Computed values

HSEsol gives CO$_{2}$ [Fd$\bar{3}$m, no. 227] a computed minimum direct band gap of 5.907 eV. PBE predicts that Hf2ZrSiO8 [Cm] has a computed minimum direct band gap of 3.718 eV. HSE06@PBE predicts that GaAlN$_{2}$ [P3m1, no. 156] (-1.5% biaxial strain parallel to (0001), zero out-of-plane strain) has a computed minimum direct band gap of 3.886 eV. HSE06+D3(BJ) gives delafossite LaCuO$_{2}$ ((0001) biaxial strain, ε = +0.75%) (remark: doubtful: the step to a band edge, which was taken from another method's bands, may not hold here) a computed minimum direct band gap of 4.106 eV. HSE06 predicts that Pb$_{2}$SnTiO$_{6}$ [P4/mmm, no. 123] has a computed minimum direct band gap of 3.013 eV. r2SCAN predicts that La$_{2}$ScInO$_{6}$ [Fm$\bar{3}$m, no. 225] has a computed minimum direct band gap of 3.315 eV. r2SCANh predicts that zincblende SiC has a computed minimum direct band gap of 5.751 eV. In experiments on SiC (F-43m), the smallest direct gap is 6.0 eV (3C, 298 K). GFN1-xTB (tight binding) gives W$_{3}$ZrS$_{4}$Se$_{4}$ [P3m1, no. 156] (remark: doubtful: the gap is so narrow that the bands may be crossed or inverted) a computed minimum direct band gap of 0.487 eV. r2SCAN predicts that CuPt-ordered InGaSb$_{2}$ (under 6 GPa) (remark: doubtful: the gap is so narrow that the bands may be crossed or inverted) has a computed minimum direct band gap of 0.136 eV. As measured, Ga0.5In0.5Sb (alloy, F-43m) at ambient pressure has a band gap of 0.43 eV. mBJ predicts that Ba2ZrTiO6 [Fm-3m] has a computed minimum direct band gap of 3.259 eV. PBEsol predicts that NaAg$_{3}$O$_{2}$ [R$\bar{3}$m, no. 166] (under 7.5 GPa) has a computed minimum direct band gap of 1.415 eV. HSE06@PBE predicts that CdHgZn$_{2}$Se$_{4}$ [P3m1, no. 156] has a computed minimum direct band gap of 0.877 eV. HSE06@PBE gives PbSiC2 [P3m1] (-1% biaxial strain in the (10-10) plane) a computed minimum direct band gap of 1.501 eV. HSE06@PBE gives Ca2ZrPbO6 [Fm-3m] a computed minimum direct band gap of 4.629 eV. HSE06@PBE predicts that willemite-II Si3N4 [I-43d] (+0.8% uniaxial strain along [001]) has a computed minimum direct band gap of 5.660 eV. Experiment gives unstrained Si3N4 (γ, spinel, Fd-3m) a band gap of 5.05 eV. HSE06 gives LaPbAlTiO$_{6}$ [P4$_{2}$/mmc, no. 131] ((001) biaxial strain, ε = -3%) a computed minimum direct band gap of 3.465 eV. LDA (VWN) predicts that YAlO$_{3}$ [R$\bar{3}$c, no. 167] ((0001) biaxial strain, ε = +3%) has a computed minimum direct band gap of 4.464 eV. PBE0 predicts that tausonite (SrTiO$_{3}$) has a computed minimum direct band gap of 4.427 eV. Experiment gives it a smallest direct gap of 3.85 eV (spectroscopic ellipsometry at room temperature). HSE06@PBE predicts that ZrSn$_{2}$S$_{6}$ [C2/m, no. 12] has a computed minimum direct band gap of 1.981 eV. HSE06@PBE predicts that PbHfO2S [Pmm2] (at 16 GPa) has a computed minimum direct band gap of 1.660 eV. HSE06@PBE predicts that a sheet of PbBi2Se4 has a computed minimum direct band gap of 1.543 eV. SCAN predicts that Cd3SSeTe [P3m1] (biaxially strained by +3% in the (0001) plane) (remark: doubtful: the cell may not be fully relaxed) has a computed minimum direct band gap of 0.433 eV. HSE06@PBE gives YGaAl$_{6}$N$_{8}$ [Pm, no. 6] a computed minimum direct band gap of 4.596 eV. GW (G₀W₀@PBE) predicts that Ga$_{4}$SbP$_{3}$ [P$\bar{4}$3m, no. 215] has a computed minimum direct band gap of 0.882 eV.